Simulation summary

hexagonal Eu2Zn2GeSn (#187); DFT-PBEsol; formation energy from the elements -0.59 eV/atom
tetragonal NaMnSb2 (#129); DFT-HSE06 (remark: doubtful: it includes the strain energy of another functional's geometry); formation energy from the elements -0.24 eV/atom
triclinic C4H10Se (#1), +1.5% biaxial strain in the (010) plane, other dimensions held; DFT-r2SCAN; calculated minimum direct energy gap 4.028 eV
NaBe4P3 (R-3m); DFT-r2SCAN; m_e* 0.35 m_e
Ti7Te (Fm-3m), at 12 GPa; DFT (LDA); DOS within ~0.2 eV of E_F 1.247 states/eV per atom
cubic MgCo6GaC2 (#225), -3% uniaxial strain along [111]; DFT-PBEsol; unit-cell edge length a 7.388 Å; density 7.779 g/cm^3; average nearest-neighbor distance 1.993 Å; shortest Co nearest-neighbour distance 1.845 Å; maximum first-shell Co–neighbour separation r_max 1.849 Å; average transverse strain 1.014 %
cubic InS (#216), at 1.5 GPa; SCAN; average volume per atom 29.1 A^3/atom; vs experiment: InS (Pnnm) at ambient pressure: volume 23.29 Å³/atom (diffraction)
monoclinic Ru2Ni2Ge3Si (#6); PET-OMat-S (machine-learned potential); Hill-averaged shear modulus G_H 62.09 GPa; E_Hill 164.0 GPa; Poisson's ratio (Hill) 0.321; longitudinal sound velocity v_l (polycrystalline) 5.320 km s⁻¹; shear sound speed (polycrystalline) 2.732 km s⁻¹; θ_D from elastic constants 377.0 K
monoclinic Sr2V3O8 (#12); DFT (LDA) (remark: doubtful: it includes the strain energy of another functional's geometry); formation energy from the elements -3.02 eV/atom
orthorhombic VMnCoCu (#47); DFT (LDA) (remark: doubtful; without LO-TO splitting); highest Γ-point phonon frequency 309 cm^-1
15R-SiC; DFT-PBEsol; average volume per atom 10.4 A^3/atom; vs experiment: SiC (P3m1): volume 10.33 Å³/atom (diffraction)
monoclinic Ge2Sn7C3 (#8); DFT-PBEsol; average volume per atom 21.1 A^3/atom